ZrSnSi8C10 (space group R3m, rhombohedral) by PET-MAD-S 1.6 (machine-learned potential) → lowest optical phonon at the zone centre (negative if imaginary) 26.96 cm⁻¹
TaNbCN (space group P3m1, trigonal), -3.6% equibiaxial strain in (10-10) by r²SCAN (remark: without LO-TO splitting) → highest zone-center phonon 692 cm⁻¹
VSi4C5 (space group P3m1, trigonal) by PBEsol → volume 10.5 Å³ per atom
Ga2Si2O7 (space group C2/c, monoclinic) by MACE-MPA-0 (machine-learned potential) → elastic Debye temperature 590.4 K
Zn2PCl (space group P3m1, trigonal), +0.75% equibiaxial strain in (0001) by PBE+D3(BJ) → volume 22.2 Å³ per atom
TiGe3O8 (space group C2/m, monoclinic), +2% equibiaxial strain in (010) by PBE → hole mass (harmonic mean over directions) 1.554 m_e
NiPS3 (space group C2/m, monoclinic) by LDA → largest spin moment on one atom 0.906 μB; vs observed: ordered moment 1.05 μB (monoclinic layered honeycomb, for Ni, quoted from earlier experiment)
ZnSn3O4 (space group I4mm, tetragonal), uniaxial strain ∥ [001]: -2% by PBE+D3(BJ) → mean transverse strain 0.140 %
Co3PdFe2 (space group P3m1, trigonal) by MACE-MPA-0 (machine-learned potential) (remark: without LO-TO splitting) → highest zone-center phonon 232 cm⁻¹
ZrTiSiGe (space group Pmm2, orthorhombic), uniaxial strain ∥ [100]: +3% by PBEsol → volume 16.6 Å³ per atom
RuSTe (space group Cm, monoclinic), -1% equibiaxial strain in (001) by PBEsol → longest distance from Te to its first shell of neighbours 2.858 Å, strain normal to the (001) plane 1.034 %
Ru7Pt (space group Im-3m) by PBE (remark: doubtful) → density of states within about 0.2 eV of the Fermi level 1.619 states/eV per atom